Simulation summary

tetragonal strontium magnesium platinum germanide SrMgPtGe2 in I-4m2 | PBEsol | bulk modulus: 79 GPa
cubic barium tin lead oxide Ba2SnPbO6 in Fm-3m | HSE06 | mean electron mass: 0.13 m_e
tetragonal Sc-Mo compound ScMo5 in P4/mmm | TPSS | density of states within about 0.2 eV of the Fermi level: 0.765 states/eV per atom
La2Zn2AlGa in Cm | HSE12s | density of states within about 0.4 eV of the Fermi level: 0.476 states/eV per atom
tetragonal Ca-Ag-Mg compound Ca3AgMg2 in P4/mmm, fixed Ca3AgIn2 cell | r²SCAN | resistivity from phonons at 300 K (in the basal plane): 10.74 μΩ cm | resistivity from phonons at 300 K (along c): 12.51 μΩ cm | electron-phonon coupling constant λ: 0.281 | electrons' mean free path at 300 K: 10.97 nm
orthorhombic ordered InP0.25As0.75 in Pmm2 | r²SCAN | lowest optical phonon at the zone centre (negative if imaginary): 52.15 cm⁻¹ | mean lattice thermal conductivity at 300 K: 28.80 W/(m K) | mean lattice thermal conductivity at 300 K with a single isotope of each element: 28.86 W/(m K)
tetragonal Sb3Se2 in I4/mmm | rVV10 | volume: 28 Å³/atom
cubic barium stannate in Pm-3m | HSE06 | volume: 14 Å³/atom; vs measured: volume 13.87 Å³/atom (diffraction)
tetragonal cobalt niobium silicide Co2NbSi2 in I4/mmm, +1.6% (100) biaxial strain | HSE06 | lowest optical phonon at the zone centre (negative if imaginary): 141.3 cm⁻¹
Sc2In2S in R-3m, -1% uniaxial strain along [11-20] | HSE06 | density of states within about 0.2 eV of the Fermi level: 0.490 states/eV per atom | energy relative to the unstrained cell: 0.636 meV/atom | uniaxial stress, positive in tension: -0.862 GPa
tetragonal ordered Si0.1Ge0.9 in I-4m2, uniaxial [110] strain of -1.6% | HSE06 | volume: 22 Å³/atom
orthorhombic La-Zn-Al compound LaZnAl in Imm2, +2% biaxial (001) strain at constant perpendicular cell length | r²SCAN | density of states within about 0.2 eV of the Fermi level: 0.425 states/eV per atom | energy relative to the unstrained cell: 8.156 meV/atom | mean in-plane stress, positive in tension: 2.726 GPa
TaNbRu in Fmmm | r2SCAN+rVV10 | energy of formation: -0.1 eV/atom
tetragonal ordered Sc0.75Al0.25N in I4/mmm, at p = 10 GPa | HSE12s | theoretical smallest direct gap: 1.499 eV
orthorhombic sodium copper selenide NaCuSe in Cmcm | PBEsol | volume: 21 Å³/atom; vs measured: NaCuSe (P4/nmm): volume 19.11 Å³/atom (diffraction)
cubic tin nickel antimonide SnNiSb in F-43m | PBEsol | energy of formation: -0.1 eV/atom
AlBN2 in P-4m2 | LDA | theoretical smallest direct gap: 3.031 eV
tetragonal hafnium tungsten oxide HfWO4 in I41md | MACE-MPA-0 (machine-learned potential) | elastic constant C44: 71.73 GPa | Poisson's ratio (Hill average): 0.341 | longitudinal speed of sound in a polycrystal: 5.697 km/s | transverse speed of sound in a polycrystal: 2.798 km/s | elastic Debye temperature: 402.4 K
trigonal barium calcium phosphide BaCa2P2 in P-3m1, uniaxial [11-20] strain of -1.5% | MS-PBEl | volume: 32 Å³/atom
rhombohedral ordered In1.5Ga0.5S1.5Se1.5 in R3 | LDA | bulk modulus: 78 GPa
YSc3Zn4 in P4/mmm | PBEsol | bulk modulus: 79 GPa
trigonal zirconium vanadium iodide ZrVI6 in P-31m | LDA (remark: not the ground state) | largest spin moment on one atom: 2.203 μB
orthorhombic Mg2SO in Cmmm | r²SCAN | lowest optical phonon at the zone centre (negative if imaginary): 62.40 cm⁻¹ | mean electronic relative permittivity: 3.420 | long-wavelength refractive index (mean over directions): 1.849
triclinic Ag4S3O3 in P1, +2% (100) biaxial strain | PBEsol | energy relative to the unstrained cell: 3.092 meV/atom | mean in-plane stress, positive in tension: 1.535 GPa